Simulation summary

Crystal	Space group	System	Method	Remark	Result	observed
Al2O7Zr2	#227	-	hybrid DFT (HSE06)	-	D_calc 4.792 g cm⁻³; mean nearest-neighbour distance 2.077 Å; lattice parameter a 9.885 Å; mean Al-site bond distance (CN = 8) 2.211 Å	-
O11Sb2Ti4	#12	-	DFT (r2SCAN)	without LO-TO splitting	maximum zone-center phonon frequency (no LO-TO splitting) 925 cm-1	-
Ge2Lu2O7	#12	using the Sc2Ge2O7 cell parameters	HSE06+BSE	-	real part of the complex refractive index at 589 nm with excitonic effects 1.900	-
hexagonal CrSi2	-	+1.5% [11-20] uniaxial strain	DFT (r2SCAN)	-	V/N 12 A^3/atom	unstrained CrSi2 (P6422): volume = 12.02 Å³/atom (diffraction)
Zr2GaC	P63/mmc	-	DFT-PBEsol	-	density of states within about 0.2 eV of the Fermi energy 0.369 states/eV per atom; arithmetic mean of the Voigt and Reuss shear moduli 93.04 GPa; Hill Young's modulus EH 227.8 GPa; elastic tensor component C11 280.1 GPa; elastic tensor component C12 76.90 GPa; elastic tensor component C13 73.41 GPa	-
Be4CN8Si3	#5	uniaxial [001] strain of -3.6%, laterally clamped	hybrid DFT (HSE06)	-	theoretical band gap 5.0 eV	-
Co2GaTa	#225	biaxially strained by -1.2% in the (001) plane	PBEsol+SOC	-	theoretical band gap 0.0 eV	-
AgScTe2	#156	-	TPSSh	-	theoretical band gap 1.1 eV	-
AgMg2Pt	#47	-	DFT-PBEsol	-	V/N 17 A^3/atom	-
Ag2AlF6Na	#225	-	PET-MAD-S 1.6 (machine-learned potential)	-	isotropic aggregate VP 4.525 km/s; transverse elastic wave velocity in the polycrystal 2.274 km/s; Debye temperature from elastic constants 329.1 K	-
Cu2Zn3O5	R3m	on the lattice of Cd2Zn3O5	DFT (r2SCAN)	without LO-TO splitting	maximum zone-center phonon frequency (no LO-TO splitting) 404 cm-1	-
CrB-type BNb	-	biaxially strained by +0.8% in the (001) plane	r2SCAN+D3(BJ)	-	density of states within about 0.2 eV of the Fermi energy 0.229 states/eV per atom; avg. Fermi velocity vF 6.207 10⁵ m/s; E(ε) − E(0) 2.663 meV/atom; mean in-plane stress (negative in compression) 4.671 GPa	-
IrSn2	Fm-3m	-	DFT (LDA)	-	ΔEf -0.2 eV per atom	-
K3P	#194	-	HSE06@PBE	-	theoretical smallest direct gap 0.999 eV	-
NiO8Re2	#164	(0001) biaxial strain, ε∥ = +3%, ε⊥ = 0	GW (G₀W₀@r2SCAN)	-	theoretical band gap 5.1 eV	-
CdIr2Y2	#71	-	DFT-PBEsol	-	bulk modulus K 119 GPa	-
CuNbRhRu	#47	-	HSEsol	-	theoretical band gap 0.0 eV	-
CGeSi6	#156	biaxially strained by +1.5% in the (0001) plane	hybrid DFT (HSE06)	without LO-TO splitting	maximum zone-center phonon frequency (no LO-TO splitting) 656 cm-1	-
SrBe2P2	I4/mmm	-	DFT-PBEsol	doubtful	mean electronic dielectric constant ε∞ 11.96; mean long-wavelength refractive index 3.459	-
CaGa2Ni2Sc	#164	-	DFT (r2SCAN)	without LO-TO splitting	maximum zone-center phonon frequency (no LO-TO splitting) 249 cm-1	-
SrNbF7	P21/m	-	DFT-PBEsol	-	static dielectric constant κ 10	-
Pt3Au2	P-3m1	+1% biaxial strain in the (11-20) plane	DFT-PBEsol	without LO-TO splitting	maximum zone-center phonon frequency (no LO-TO splitting) 157 cm-1	-
BrCs2I3Pb	#71	biaxially strained by +0.8% in the (001) plane	DFT (r2SCAN)	-	V/N 52 A^3/atom	-
InPd	#194	-	DFT-PBEsol	without LO-TO splitting	maximum zone-center phonon frequency (no LO-TO splitting) 194 cm-1	-
Ag3PdNi	P2/m	at 8 GPa	DFT-PBEsol	-	maximum first-shell Ag–neighbour separation r_max 2.805 Å; relative change in volume ΔV/V0 -4.569 %	-
Sn6SiC	P3m1	-	PET-OMat-S (machine-learned potential)	without LO-TO splitting	maximum zone-center phonon frequency (no LO-TO splitting) 494 cm-1	-
Mo2Si3Ta	#38	-	hybrid DFT (HSE06)	-	theoretical band gap 0.0 eV	-
Mg2CuN2	C2/m	-	SevenNet-l3i5 (machine-learned potential)	without LO-TO splitting	maximum zone-center phonon frequency (no LO-TO splitting) 651 cm-1	-
PPt3Y	#99	-	PET-OMat-S (machine-learned potential)	-	V/N 18 A^3/atom	-
CdHg3SSe3	#6	-	WC	doubtful: it includes the strain energy of another functional's geometry	ΔEf -0.3 eV per atom	-
AuCdCsSe2	#67	-	RS-DDH	-	theoretical band gap 3.1 eV	-
KLiO	F-43m	-	SOGGA	doubtful: the cell is unstable against strain in DFT	elastic tensor component C11 86.80 GPa; elastic tensor component C12 21.14 GPa; elastic tensor component C44 -127.4 GPa	-